Calculated properties

formula & space group & theory & volume [A^3/atom] & experiment \\
\hline
MgS2 & Pbca & r²SCAN & 19.2 & - \\
Cs2I3 & P4/mmm & r2SCAN+rVV10 & 49.6 & - \\
Ba5Pd5Pt & Amm2 & r²SCAN & 29.1 & - \\
Fe2BeB2 & P4/mbm & r²SCAN & 7.8 & - \\
WRh6Pt2Zn & P4/mmm & r²SCAN & 14.2 & - \\
Ra2LuNbO6 & P6_3mc & r²SCAN & 16.4 & - \\
RuI2F2 & Cmmm & r²SCAN & 25.0 & - \\
YZnAsTe & P3m1 & r2SCAN+rVV10 & 25.8 & - \\
KBePdF5 & C2/c & r²SCAN & 14.1 & - \\
Ta3Co2Si3 & Cmcm & PBE & 13.9 & - \\
Ba2PbTiO6 & P4mm & r2SCANh & 14.3 & - \\
FeVS2 & P-3m1 & r²SCAN & 15.7 & - \\
Bi2O2Se (bismuth oxyselenide) & C2/m & HSE06+D3 & 19.7 & Bi2O2Se (I4/mmm): volume = 18.49 Å³/atom (diffraction) \\
KTiS2 & R-3m & r2SCAN+rVV10 & 20.6 & - \\
Rb4PdC16Cl6 & Cm & r2SCAN+rVV10 & 18.2 & - \\
GdAgAu & I4mm & r²SCAN & 21.5 & - \\
SeS3I & P-1 & r2SCAN+rVV10 & 31.3 & - \\
Cs2CrI4 & P-1 & r2SCAN+rVV10 & 42.1 & - \\
La2MnAs2S & Cmcm & r²SCAN & 25.7 & - \\
KLaPt2O6 & C2/m & r2SCAN+rVV10 & 17.2 & - \\
GaCrF6 & R-3 & r²SCAN & 11.6 & - \\
Fe2SbO6 & Cm & r²SCAN & 10.4 & - \\
Ba(BrO3)2 (barium bromate) & Fdd2 & r²SCAN & 18.1 & Ba(BrO3)2 (C2/c): volume = 17.99 Å³/atom (diffraction) \\
CuNi2O4 & P2/m & r²SCAN & 10.1 & - \\